Calculated properties

| Formula | Space group | System | Functional | Remark | Result | experiment |
|---|---|---|---|---|---|---|
| SnS | Pnma | - | DFT-PBEsol | - | lattice constant a 11.12 Å; lattice constant b 3.985 Å; lattice constant c 4.223 Å; density 5.349 g/cm³; mean distance to the nearest neighbour 2.626 Å; shortest distance from S to its first shell of neighbours 2.626 Å | a = 11.4, b = 4.091, c = 4.21 Å (diffraction, on the paper's own axes), density 5.22 g/cm³ (herzenbergite) |
| Ga3AlN2P2 | Cmm2 | - | DFT-r2SCAN | - | lattice constant a 7.018 Å; lattice constant b 7.056 Å; lattice constant c 4.940 Å; density 4.427 g/cm³; mean distance to the nearest neighbour 2.073 Å | - |
| barium telluride (BaTe) | Pm-3m, cubic | - | DFT-HSE06 | - | lattice constant a 4.226 Å; density 5.829 g/cm³; mean distance to the nearest neighbour 3.660 Å | BaTe (phase not stated): density 5.13 g/cm³ (cubic) |
| hydrogen (H) | I4/mmm, tetragonal | - | HSE06+D3 | doubtful: two programs disagree under rVV10 | lattice constant a 3.172 Å; lattice constant c 4.195 Å; mean distance to the nearest neighbour 0.744 Å; shortest distance from H to its first shell of neighbours 0.744 Å; longest distance from H to its first shell of neighbours 0.744 Å | - |
| barium molybdate (BaMoO4) | I4_1/amd, tetragonal | - | DFT-r2SCAN | - | lattice constant a 8.018 Å; lattice constant c 7.139 Å; density 4.302 g/cm³; mean distance to the nearest neighbour 1.925 Å | BaMoO4 (tetragonal, I41/a): density 5.01 g/cm³ (298 K) |
| scheelite-type zirconium germanate | - | pressurized to 5 GPa | DFT-PBEsol | - | lattice constant a 4.839 Å; lattice constant c 10.44 Å; density 6.192 g/cm³; mean distance to the nearest neighbour 1.831 Å; shortest distance from Zr to its first shell of neighbours 2.127 Å; longest distance from Zr to its first shell of neighbours 2.236 Å | ZrGeO4 (scheelite type, I41/a) at ambient pressure: a = 4.87, c = 10.57 Å |
| Ta3B4 | Immm, orthorhombic | - | DFT-r2SCAN | - | lattice constant a 3.135 Å; lattice constant b 3.286 Å; lattice constant c 14.00 Å; density 13.49 g/cm³; mean distance to the nearest neighbour 2.063 Å | a = 3.133 Å (on the paper's own axes), density 13.5 g/cm³ (D7b, orthorhombic) |
| HfTi4S4Se6 | P3m1, trigonal | - | r2SCAN+D3(BJ) | - | lattice constant a 3.531 Å; lattice constant c 29.69 Å; density 5.036 g/cm³; mean distance to the nearest neighbour 2.511 Å; shortest distance from Se to its first shell of neighbours 2.545 Å; longest distance from Se to its first shell of neighbours 2.624 Å | - |